First-principles data

Cu<sub>2</sub>NiSnS<sub>4</sub> (I-4)
functional: PBEsol+SOC
largest atomic spin magnetic moment: 0.683 Bohr magnetons
max. abs. orbital moment on a single atom: 0.100 Bohr magnetons

Na2AuCoO4 (Cm)
functional: OFR2
largest atomic spin magnetic moment: 1.560 Bohr magnetons

VIn<sub>3</sub>O<sub>4</sub>Cl<sub>4</sub> (Fmm2)
functional: r2SCAN+D3(BJ)-ATM
largest atomic spin magnetic moment: 1.633 Bohr magnetons

Mn<sub>2</sub>OSe (Fdd2)
functional: BEEF-vdW
largest atomic spin magnetic moment: 4.116 Bohr magnetons

BaFeRuO<sub>6</sub> (P312)
functional: MGGAC
largest atomic spin magnetic moment: 2.605 Bohr magnetons

YCrF<sub>6</sub> (R-3), -4.5% biaxial strain parallel to (0001), zero out-of-plane strain
functional: WC
largest atomic spin magnetic moment: 2.691 Bohr magnetons

NiSnF<sub>6</sub> (R-3), ε_[0001] = -3%, uniaxial
functional: DFT (PBEsol)
largest atomic spin magnetic moment: 1.688 Bohr magnetons
total energy per atom referenced to zero strain: 2.056 meV/atom
uniaxial stress (+ tensile, − compressive): -1.610 GPa

FrCoF<sub>6</sub> (R-3)
functional: r2SCAN+rVV10
largest atomic spin magnetic moment: 1.454 Bohr magnetons

Ti<sub>3</sub>Cr<sub>2</sub>Si<sub>2</sub>C<sub>7</sub> (R3m), in the unit cell of Ti<sub>3</sub>Mo<sub>2</sub>Si<sub>2</sub>C<sub>7</sub>
functional: HSE06 hybrid DFT
largest atomic spin magnetic moment: 2.231 Bohr magnetons

CuCrO<sub>2</sub> (Cmcm), under 3 GPa
functional: DD-r2SCANH
largest atomic spin magnetic moment: 2.537 Bohr magnetons
lab value: CuCrO2 (R-3m) at ambient pressure: ordered moment = 2.8 μB (single crystal, for Cr, 5 K, neutron diffraction)

NbVF<sub>6</sub> (I4/mmm)
functional: OFR2
largest atomic spin magnetic moment: 2.359 Bohr magnetons

MnFeO<sub>3</sub> (R3)
functional: HSE06 hybrid DFT
largest atomic spin magnetic moment: 4.268 Bohr magnetons

Mn<sub>2</sub>CoAl (F-43m), shear strain of +1.5% between the [110] and [001] directions
functional: HSE06 hybrid DFT
remark: doubtful: the run may have ended in a false, metastable or unconverged electronic or spin state
largest atomic spin magnetic moment: 3.818 Bohr magnetons

MnGa<sub>2</sub>Se<sub>4</sub> (I-4)
functional: HSE06 hybrid DFT
largest atomic spin magnetic moment: 4.556 Bohr magnetons
lab value: ordered moment = 4.8 μB (for Mn, neutron powder diffraction at 4.2 and 3 K)

Fr<sub>2</sub>MnI<sub>2</sub>Cl<sub>4</sub> (I4/mmm), +1% (001) biaxial strain
functional: DFT (PBEsol)
largest atomic spin magnetic moment: 2.916 Bohr magnetons
total energy per atom referenced to zero strain: 0.477 meV/atom
half-trace of the in-plane stress tensor (compression negative): 0.242 GPa

RbCeS<sub>2</sub> (R-3m), ε_[1-100] = +2.4%, uniaxial
functional: DFT (PBEsol)
largest atomic spin magnetic moment: 0.914 Bohr magnetons
total energy per atom referenced to zero strain: 3.030 meV/atom
uniaxial stress (+ tensile, − compressive): 1.443 GPa